Calculated properties

Compound & Symmetry & Case & Method & Result & measured \\
\hline
tetragonal Co-Al compound CoAl3 & No. 123 & Zn_Co, site fraction 1/8 & DFT-r2SCAN & a-axis lattice constant 2.737 Å; c 7.445 Å; ⟨d_NN⟩ (dopant site, 12-fold coordination) 2.611 Å; volumetric strain based on volume per atom 1.130 % & - \\
LiFe2ZnAs2 & P4mm & Ni substituting for Li, 1 in 4 & DFT-PBE & a-axis lattice constant 3.857 Å; c 5.685 Å; ⟨d_NN⟩ (dopant site, 9-fold coordination) 2.671 Å; volumetric strain based on volume per atom -1.845 % & - \\
Sc2Ge2Te5 & P-3m1 & Ca substituting for Sc, 1 in 8 & rev-vdW-DF2 & a-axis lattice constant 4.181 Å; c 17.11 Å; ⟨d_NN⟩ (dopant site, 6-fold coordination) 3.092 Å; volumetric strain based on volume per atom 0.853 % & - \\
trigonal Al2NP & No. 156 & - & DFT-r2SCAN & a-axis lattice constant 3.462 Å; c 5.757 Å; density 2.749 g/cm^3; average nearest-neighbor distance ⟨d_NN⟩ 2.022 Å; min. internuclear distance 1.893 Å & - \\
trigonal gallium aluminum arsenide (Ga2AlAs3) & No. 156 & - & DFT-PBEsol & a-axis lattice constant 4.024 Å; c 9.846 Å & - \\
LaCuGa3 & I4mm & Co substituting for Cu, 1 in 5 & DFT-PBEsol & a-axis lattice constant 4.244 Å; c 10.29 Å; ⟨d_NN⟩ (dopant site, 5-fold coordination) 2.351 Å; volumetric strain based on volume per atom -0.215 % & - \\
Ti3IrSi4 & Pm & Ge substituting for Si (site 2 of 4), 12.5% Ge & DFT-PBEsol & a-axis lattice constant 4.930 Å; unit-cell parameter b 3.781 Å; c 6.152 Å; ⟨d_NN⟩ (dopant site, 9-fold coordination) 2.606 Å; volumetric strain based on volume per atom 1.277 % & - \\
perovskite potassium trifluoromagnesate & No. 221 & Cu_Mg, 12.5% Cu doping & DFT-r2SCAN & a-axis lattice constant 3.979 Å; ⟨d_NN⟩ (dopant site, 6-fold coordination) 2.013 Å; volumetric strain based on volume per atom 0.587 % & - \\
orthorhombic ordered Sn0.75Ge0.25O2 & No. 65 & - & DFT-r2SCAN & a-axis lattice constant 6.600 Å; unit-cell parameter b 6.629 Å; c 6.259 Å & - \\
rhombohedral Ni-Ag compound NiAg & No. 166 & In_Ag, site fraction 1/16 & DFT-PBE & a-axis lattice constant 2.752 Å; c 13.16 Å; ⟨d_NN⟩ (dopant site, 12-fold coordination) 2.741 Å; volumetric strain based on volume per atom 0.517 % & - \\
NaLaO2 & R-3m & Li substituting for Na, 1 in 7 & DFT-PBEsol & a-axis lattice constant 3.649 Å; c 16.40 Å; ⟨d_NN⟩ (dopant site, 6-fold coordination) 2.550 Å; volumetric strain based on volume per atom -0.975 % & - \\
PbTi3O8 & Cmmm & Sc substituting for Pb, 1 in 4 & DFT-PBEsol & a-axis lattice constant 6.599 Å; unit-cell parameter b 6.623 Å; c 6.102 Å; ⟨d_NN⟩ (dopant site, 6-fold coordination) 2.090 Å; volumetric strain based on volume per atom -0.890 % & - \\
Hf2ZrTiO8 & C222 & N substituting for O (next to 1 Hf, 1 Ti and 1 Zr), 1 in 32 & DFT-PBEsol & a-axis lattice constant 5.566 Å; unit-cell parameter b 10.34 Å; c 5.575 Å; ⟨d_NN⟩ (dopant site, 3-fold coordination) 2.108 Å; volumetric strain based on volume per atom 0.298 % & - \\
triclinic silicon(IV) oxide & No. 1 & - & DFT-PBEsol & a-axis lattice constant 4.949 Å; unit-cell parameter b 7.131 Å; c 7.139 Å & - \\
tetragonal bismuth oxyselenide & No. 139 & Sn_Bi, site fraction 1/10 & DFT-PBE & a-axis lattice constant 3.915 Å; c 12.37 Å; ⟨d_NN⟩ (dopant site, 4-fold coordination) 2.246 Å; volumetric strain based on volume per atom -0.898 % & - \\
Ta2NbN3 & P-6 & Zr substituting for Ta (3-fold site), 8.33% Zr & DFT-PBE & a-axis lattice constant 5.243 Å; c 2.927 Å; ⟨d_NN⟩ (dopant site, 3-fold coordination) 2.111 Å; volumetric strain based on volume per atom 0.476 % & - \\
CuAu-ordered GaInSb2 & P-4m2 & Sn substituting for Ga, 12.5% Sn & DFT-PBEsol & a-axis lattice constant 4.496 Å; c 6.374 Å; ⟨d_NN⟩ (dopant site, 4-fold coordination) 2.866 Å; volumetric strain based on volume per atom 2.084 % & - \\
PtNiGeSi & Pmn21 & - & DFT-PBEsol & a-axis lattice constant 3.550 Å; unit-cell parameter b 5.426 Å; c 5.859 Å; density 10.43 g/cm^3; average nearest-neighbor distance ⟨d_NN⟩ 2.365 Å; min. internuclear distance 2.328 Å & - \\
monoclinic ordered Mg0.25Cd0.5Zn0.25O & No. 6 & As_O (next to 1 Cd, 1 Mg and 2 Zn), 25% As doping & DFT-PBEsol & a-axis lattice constant 6.178 Å; unit-cell parameter b 3.313 Å; c 6.306 Å; ⟨d_NN⟩ (dopant site, 4-fold coordination) 2.523 Å; volumetric strain based on volume per atom 16.86 % & - \\
zinc-blende AlP & F-43m & Zn substituting for Al, 1 in 27 & DFT-PBE & a-axis lattice constant 5.505 Å; ⟨d_NN⟩ (dopant site, 4-fold coordination) 2.387 Å; volumetric strain based on volume per atom -0.055 % & - \\
alpha-ThSi2-type lanthanum disilicide & - & In_Si, site fraction 1/20 & DFT-r2SCAN & a-axis lattice constant 4.386 Å; c 13.87 Å; ⟨d_NN⟩ (dopant site, 3-fold coordination) 2.566 Å; volumetric strain based on volume per atom 1.757 % & - \\
trigonal Sn3STe2 & No. 164 & In_Sn (next to 6 Te), site fraction 1/12 & DFT-PBE & a-axis lattice constant 4.377 Å; c 10.80 Å; ⟨d_NN⟩ (dopant site, 6-fold coordination) 3.196 Å; volumetric strain based on volume per atom -0.297 % & - \\
ZrTi2N3 & P-3m1 & Nb substituting for Zr, 11.1% Nb & DFT-r2SCAN & a-axis lattice constant 3.078 Å; c 7.555 Å; ⟨d_NN⟩ (dopant site, 6-fold coordination) 2.258 Å; volumetric strain based on volume per atom -0.457 % & - \\
AlSb & F-43m & Pb substituting for Al, 6.25% Pb & DFT-PBEsol & a-axis lattice constant 6.212 Å; ⟨d_NN⟩ (dopant site, 4-fold coordination) 2.941 Å; volumetric strain based on volume per atom 2.124 % & - \\
tetragonal copper chromium selenide (CuCr2Se4) & No. 141 & Zn_Cu, site fraction 1/4 & DFT-PBEsol & a-axis lattice constant 7.258 Å; c 10.26 Å; ⟨d_NN⟩ (dopant site, 4-fold coordination) 2.407 Å; volumetric strain based on volume per atom 1.480 % & - \\
tetragonal barium cobalt arsenide (BaCo2As2) & No. 139 & - & DFT-PBEsol & a-axis lattice constant 3.878 Å; c 12.61 Å; density 7.092 g/cm^3; average nearest-neighbor distance ⟨d_NN⟩ 2.512 Å; min. internuclear distance 2.305 Å & a = 3.957, c = 12.67 Å (ThCr2Si2-type body-centred tetragonal, diffraction) \\
hexagonal tantalum tungsten nitride (Ta2W3N5) & No. 187 & - & DFT-PBE & a-axis lattice constant 2.910 Å; c 14.46 Å & - \\
CdAl7 & P2/m & Zn substituting for Al (site 4 of 5), 3.57% Zn & DFT-PBE & a-axis lattice constant 5.021 Å; unit-cell parameter b 2.930 Å; c 9.707 Å; ⟨d_NN⟩ (dopant site, 12-fold coordination) 2.878 Å; volumetric strain based on volume per atom -0.225 % & - \\
tetragonal AlB2N3 & No. 119 & Si_Al, site fraction 1/5 & DFT-PBEsol & a-axis lattice constant 2.709 Å; c 11.82 Å; ⟨d_NN⟩ (dopant site, 4-fold coordination) 1.751 Å; volumetric strain based on volume per atom -0.686 % & - \\
α-rhombohedral elemental boron & - & - & DFT-r2SCAN & a-axis lattice constant 4.900 Å; c 12.52 Å & a = 4.908, c = 12.567 Å (α-rhombohedral, hexagonal axes) \\
cubic ordered In0.25Ga0.75As & No. 215 & Zn_Ga, site fraction 1/12 & DFT-r2SCAN & a-axis lattice constant 5.774 Å; ⟨d_NN⟩ (dopant site, 4-fold coordination) 2.457 Å; volumetric strain based on volume per atom -0.261 % & - \\
tetragonal SiHfO4 & No. 125 & - & DFT-PBEsol & a-axis lattice constant 5.027 Å; c 4.503 Å; density 7.896 g/cm^3; average nearest-neighbor distance ⟨d_NN⟩ 1.756 Å; min. internuclear distance 1.672 Å & SiHfO4 (zircon type (hafnon), I41/amd): density = 6.97 g/cm³ (synthetic) \\